DFT results

HP-Bi2O3 (P31c), +1.6% biaxial strain in the (10-10) plane / r2SCANh+SOC / volume per atom 16.6 Å³ per atom; vs experiment: unstrained Bi2O3 (P-421c): volume = 16.91 Å³/atom (diffraction)
cadmium oxide (Fm-3m) / HSE / volume per atom 13.0 Å³ per atom; vs experiment: volume = 12.94 Å³/atom (diffraction)
SnGe2C2 (Imm2) / DFT-LDA / volume per atom 15.2 Å³ per atom
Sc2AgGa (Fm-3m) / r2SCAN+rVV10 / volume per atom 19.2 Å³ per atom
BaSr3Ni4Si4 (I4mm) / rev-vdW-DF2 / volume per atom 23.7 Å³ per atom
Mo3Mn (Cmmm) / r2SCAN+rVV10 / volume per atom 14.9 Å³ per atom
Sr2RuGaO6 (Fm-3m) / r²SCAN (remark: not the ground state) / volume per atom 11.9 Å³ per atom
Cd2Gd2NiPtGe4 (C222) / SevenNet-l3i5 (machine-learned potential) / volume per atom 19.7 Å³ per atom
WTaAl10 (P312) / PET-OMat-S (machine-learned potential) / volume per atom 15.8 Å³ per atom
Mg5SSeTe3 (R3m) / r²SCAN / volume per atom 29.8 Å³ per atom
CuAg8 (I4/mmm) / r2SCAN+rVV10 / volume per atom 16.3 Å³ per atom
KRbMg2P2 (P4mm) / GGA-PBEsol / volume per atom 25.4 Å³ per atom
MgCd4O5 (I4/m) / N12 / volume per atom 12.3 Å³ per atom
CsGeSbI6 (P312) / LAK / volume per atom 50.8 Å³ per atom
RbGaGeBrCl5 (P1) / GGA-PBEsol / volume per atom 30.3 Å³ per atom
La6MoO12 (R-3) / PET-MAD-S 1.6 (machine-learned potential) / volume per atom 15.9 Å³ per atom
LaYO2BrI (Imm2) / HSE06+D3(BJ) / volume per atom 21.8 Å³ per atom
LuBiO3 (R-3), at 4 GPa / r²SCAN / volume per atom 14.3 Å³ per atom
Cu2CdSiS2Te2 (C2), -2% uniaxial strain along [001] / AM05+U / volume per atom 22.8 Å³ per atom
Ta3Nb2Rh (P4/mmm) / AM05 / volume per atom 16.9 Å³ per atom
Sc2HfPd (P4/mmm) / PET-OMat-S (machine-learned potential) / volume per atom 20.6 Å³ per atom
Ga4N3Sb (Pm) / DFT-LDA / volume per atom 15.5 Å³ per atom
LaScGa4 (P6/mmm) / DFT-LDA / volume per atom 19.0 Å³ per atom
SnGe7 (Pmm2) / r²SCAN / volume per atom 24.3 Å³ per atom